DFT results

formula & symmetry & system & method & remark & theoretical band gap [eV] & observed \\
\hline
SrNbNO2 & P4mm & +1.5% shear strain between [100] and [001] & HSEsol & - & 2.93 & unstrained SrNbNO2 (perovskite, I4/mcm): band gap = 1.8 eV (powder, UV-vis diffuse reflectance spectroscopy) \\
TaCo$_2$Al & Fm$\bar{3}$m & biaxial ε$_∥$ = -0.75%, (001) plane & M06-SX & - & 0.00 & - \\
RbIO$_3$ (rubidium iodate) & R3c & - & HSE06 & - & 3.97 & RbIO3 (R3m): optical gap = 4.0 eV (at an unstated temperature) \\
Ag$_2$CdGeTe$_2$Se$_2$ & C2 & - & optPBE-vdW & doubtful: the gap is so narrow that the bands may be crossed or inverted & 0.05 & - \\
Cr2Ru & Fd-3m & - & HSE12s & - & 0.00 & - \\
Sn$_2$Se$_5$ & C2/m & - & PBEsol & - & 0.41 & - \\
B2NAs & P-4m2 & -1.6% uniaxial strain along [001] & PBEsol & - & 0.00 & - \\
Rb2K2Sr3CaBi4 & Fmm2 & on the lattice of Rb2K2Sr3CaSb4 & r2SCAN & - & 1.24 & - \\
Ru7Al & P-6m2 & - & PBEsol & - & 0.00 & - \\
fluorite-type platinum dialuminide & - & uniaxial strain ε = -3.6% along [001] & HSE12s & - & 0.00 & unstrained PtAl2 (Fm-3m): band gap = 0 eV (a metal, no gap) \\
CdZn3O4 & P-4m2 & -0.5% uniaxial strain along [001] & r²SCANh & - & 1.50 & CdZn3O4 (alloy, P63mc): band gap = 2.46 eV (film, near-band-edge luminescence) \\
chalcopyrite CdGeAs2 & I-42d & - & optB88-vdW & - & 0.00 & band gap = 0.53 eV (chalcopyrite, 298 K) \\
Rb$_2$ZrCl$_6$ (rubidium hexachlorozirconate) & P$\bar{3}$m1 & - & HSE06 & - & 4.90 & - \\
rock salt magnesium selenide & - & - & PBEsol+D3 & - & 1.89 & MgSe (zinc blende, F-43m): band gap = 4.05 eV (300 K) \\
La$_6$BiO$_{12}$ & R$\bar{3}$ & - & HISS & - & 0.00 & - \\
InNiSe$_2$ & P$\bar{6}$m2 & - & HSE06 & - & 0.00 & - \\
Zr$_2$Zn & I4/mmm & - & mTASK & - & 0.00 & - \\
Zn$_5$S$_4$Te & I$\bar{4}$ & - & r2SCAN & - & 2.37 & - \\
MgHgZn$_2$Te$_4$ & Cm & - & HSE06 & - & 1.44 & - \\
LaNbO4 & I41/a & - & LDA & - & 4.08 & LaNbO4 (C2/c): optical gap = 4.35 eV (from a fit that allows for excitons, at an unstated temperature, by diffuse reflectance, on a powder) \\
BaRh2Cu3 & P6/mmm & - & HSE06 & - & 0.00 & - \\
Cu$_3$PS$_4$ (copper thiophosphate) & Pmn2$_1$ & biaxial ε$_∥$ = -1.6%, (001) plane & HSE06 & - & 2.30 & - \\
NaPSe$_2$ & R$\bar{3}$m & - & LDA & - & 0.41 & - \\
SrPdAs & P6$_3$/mmc & constrained to the SrPdP lattice & optB88-vdW & - & 0.00 & - \\